Hf3Ta2Al2Si (Cmcm) by r2SCAN => computed band gap Eg 0.00 eV
trigonal Cs3Sb2Br9 (caesium antimony bromide) (P-3m1, no. 164) by HSEsol => computed band gap Eg 2.36 eV; vs observed: optical gap = 2.3 eV (trigonal)
tetragonal MnIr2O5 (P42/mnm, no. 136) by r²SCAN+U => computed band gap Eg 0.00 eV
tetragonal HfAgSn2 (P4/mmm, no. 123) by r2SCAN => computed band gap Eg 0.00 eV
orthorhombic Zn2AsN3 (Cmc21, no. 36) by HSE06 => computed band gap Eg 2.98 eV
tetragonal Ag2CuPS4 (I-4, no. 82) by HSE06 => computed band gap Eg 2.34 eV
triclinic Ti2Au5As2 (P-1, no. 2) by r²SCAN+rVV10 => computed band gap Eg 0.00 eV
orthorhombic RbTlI2Br2 (Pnna, no. 52) by HSE06 => computed band gap Eg 2.55 eV
PbCu2O2 (C2/c) by HSE06 => computed band gap Eg 1.59 eV; vs observed: band gap = 1.7 eV (powder, optical measurement)
Ti2CrSn4 (P-1), no spin by r2SCAN => computed band gap Eg 0.00 eV
chalcopyrite NaPN2 (I-42d) by r2SCAN => computed band gap Eg 5.30 eV
Ti2FeRh2Sn2 (R3m) by r2SCAN => computed band gap Eg 0.00 eV
BiRh3S6 (P63/m) by r²SCAN+rVV10 (remark: without spin-orbit coupling) => computed band gap Eg 0.09 eV
Mg3Mn2N4 (C2/c) by r2SCAN => computed band gap Eg 0.36 eV
orthorhombic CeCoB4 (Cmmm, no. 65) by HSE06 => computed band gap Eg 0.00 eV
orthorhombic Y2Mn3P4 (Cmc21, no. 36) by r²SCAN+rVV10 => computed band gap Eg 0.00 eV